Simulation summary

When Ag2O3 in No. 43 (-0.5% uniaxial strain along [001]) is calculated with PET-MAD-S 1.6 (machine-learned potential), the atomic volume is 12 A^3/atom. In experiments on unstrained Ag2O3 (Fdd2), the volume is 12.36 Å³/atom (diffraction). When RuCo in Pm-3m is calculated with PET-OMat-S (machine-learned potential), the atomic volume is 12 A^3/atom. We ran DFT-PBE on W2SO9 in No. 65 and found that its atomic volume is 13 A^3/atom. We ran DFT-PBEsol on hcp Nb and found that its atomic volume is 18 A^3/atom. Experiment gives Nb (Im-3m) a volume of 17.98 Å³/atom (diffraction). We ran PW91 on c-Si and found that its atomic volume is 20 A^3/atom. Experiment gives it a volume of 20.02 Å³/atom (diffraction). We ran MACE-MPA-0 (machine-learned potential) on KInSe2 in No. 122 and found that its atomic volume is 34 A^3/atom. Measurements on KInSe2 (C2/c) find a volume of 31.17 Å³/atom (diffraction). We ran DFT-PBE on Fe2OF3 in Cmcm (remark: not the ground state; doubtful: the cells may be in different spin or electronic states, so their differences needn't come from the stated change) and found that its atomic volume is 12 A^3/atom. When BaAg2TiSe4 in No. 23 (-2% biaxial strain in the (001) plane) is calculated with DFT-PBEsol, the atomic volume is 26 A^3/atom. When L12 CuNi3 (at 6 GPa) is calculated with DFT-r2SCAN, the atomic volume is 10 A^3/atom. When InVO4 in No. 88 is calculated with PET-MAD-S 1.6 (machine-learned potential), the atomic volume is 11 A^3/atom. Experiment gives InVO4 (Cmcm) a volume of 13.53 Å³/atom (diffraction). When ordered Ga0.4Al0.6Sb in No. 119 (at 6 GPa) is calculated with CHGNet 0.3.0 (machine-learned potential), the atomic volume is 27 A^3/atom. We ran PET-MAD-S 1.6+D3(BJ) (machine-learned potential) on ordered Hf0.5Ti0.5I4 in No. 3 and found that its atomic volume is 39 A^3/atom.